Calculated properties

Within r2SCAN linear response, Monte Carlo, Fe2Ca3O5Br2 in I4/mmm is found to have a Néel point calculated by the linear-response method of 641 K.

Ti4La3O12 in Pm was studied in PBE, where its ΔHf equals -3.2 eV/atom.

Mn5P3 in Imm2 was studied in r²SCAN, where its ΔHf equals -0.5 eV/atom.

Within r²SCAN, Sn2Ru5Mg2Sb in R-3m is found to have a mass per unit volume of 9.72 g/cc, a decomposition energy ΔEd (compound minus competing phases) of 14 meV/atom, a cohesive energy Ec of 4.59 eV/atom and a total density of states (TDOS) at EF of 0.53 per eV per atom.

CrCs2I4 in Cmce (bands: r2scan) was studied in r²SCAN, where its W (frontier d-orbital bandwidth) equals 2.83 eV, its dominant hopping parameter t for the frontier d bands equals 0.306 eV and its energy spread of the frontier d-orbital levels equals 1.44 eV.

Within r2SCAN+U, NaFeO2 in C2 is found to have a volume per atom of 14 Å³ per atom. In experiments on NaFeO2 (Pna21), the volume is 13.60 Å³/atom (diffraction).

Mn2Li9P4Cl in I4/m was studied in r2SCAN+rVV10, where its min(E_non-FM) − EFM equals -273 meV per magnetic atom.

Within r²SCAN, CaCsAs in P4/nmm is found to have a volume per atom of 37 Å³ per atom.

Tl2YAgTe3 in P21/m was studied in r2SCAN+rVV10, where its mass per unit volume equals 7.41 g/cc, its decomposition energy ΔEd (compound minus competing phases) equals 15 meV/atom and its cohesive energy Ec equals 3.62 eV/atom.

manganese tetraphosphide in Cc was studied in r²SCAN, where its magnetization M equals 0.0 Bohr magnetons per atom.

Within r²SCAN, Pt2YLu2 in R-3 is found to have a magnetization M of 0.0 Bohr magnetons per atom.

BrCl2I in Cm was studied in r2SCAN+D4, where its magnetization M equals 0.0 Bohr magnetons per atom.

PtZrSi in Pnma (compare: mixture) was studied in RPBE, where its GGA-RPBE energy gap equals 0.00 eV.

Within r2SCAN+rVV10, Ta2BSe2 in P-3m1 is found to have a calculated band-gap energy of 0.0 eV.

manganese fluorosilicate in P63/m was studied in HSE06, where its Eg (HSE06) equals 7.02 eV.

CrSrF4 in I4/mcm was studied in r²SCAN, where its maximum local magnetic moment equals 3.04 μB, its net magnetization equals 0.53 T and its min(E_non-FM) − EFM equals 0.0 meV per magnetic atom.

Within r²SCAN, V2SiP in Pmn21 is found to have an incompressibility of 149 GPa.

Within r²SCAN, EuBeBF7 in R3m is found to have a mass per unit volume of 4.01 g/cc, a decomposition energy ΔEd (compound minus competing phases) of 113 meV/atom and a cohesive energy Ec of 5.29 eV/atom.

Co2Ba2O5 in Cc was studied in r2SCAN+U, where its maximum local magnetic moment equals 2.65 μB, its net magnetization equals 0.00 T and its min(E_non-FM) − EFM equals -182 meV per magnetic atom.

CeAs5 in P21/m was studied in r²SCAN, where its volume per atom equals 24 Å³ per atom.

Within r²SCAN, PdSr7 in I4/m is found to have a mass per unit volume of 3.13 g/cc, a cohesive energy Ec of 2.21 eV/atom and a total density of states (TDOS) at EF of 0.78 per eV per atom.

PIBr2 in Pnma was studied in r2SCAN+D4, where its magnetization M equals 0.0 Bohr magnetons per atom.

AgCs2F6 in Cmc21 was studied in r2SCAN+rVV10, where its mass per unit volume equals 4.78 g/cc, its decomposition energy ΔEd (compound minus competing phases) equals -60 meV/atom and its cohesive energy Ec equals 3.19 eV/atom.

Within r²SCAN, LaHf4Zn8 in P6/mmm is found to have a ΔHf of -0.3 eV/atom.